First-principles data

Formula	Symmetry	Theory	Cell volume per atom [Å³/atom]	measured
monoclinic Co$_{4}$Ni$_{8}$Pt	No. 12	r2SCAN	11	-
monoclinic Ag$_{2}$Sc$_{2}$PaS$_{6}$	No. 12	r2SCAN	23	-
rhombohedral CaGa$_{3}$(BO$_{3}$)$_{4}$	No. 155	r2SCAN	10	-
monoclinic Li$_{3}$ScRh$_{2}$O$_{6}$	No. 12	r2SCAN	10	-
C6H7NO3S	P21/c	r2SCAN+rVV10	9	volume = 9.46 Å³/atom (120 K, diffraction)
orthorhombic Ba$_{2}$MnSnTe$_{5}$	No. 36	r2SCAN+rVV10	35	-
orthorhombic NiPdAuIn	No. 47	r2SCAN	16	-
TbCd3	Cmcm	r2SCAN	23	volume = 23.16 Å³/atom (diffraction)
tetragonal Sr$_{2}$LaCu$_{3}$O$_{6}$	No. 123	r2SCAN	14	-
monoclinic YRuIn	No. 11	r2SCAN	21	-
monoclinic Tl$_{2}$Nb$_{3}$Br$_{9}$	No. 12	r2SCAN+rVV10	29	volume = 28.82 Å³/atom (diffraction)
CuFeRhS4	P4122	r2SCAN	16	-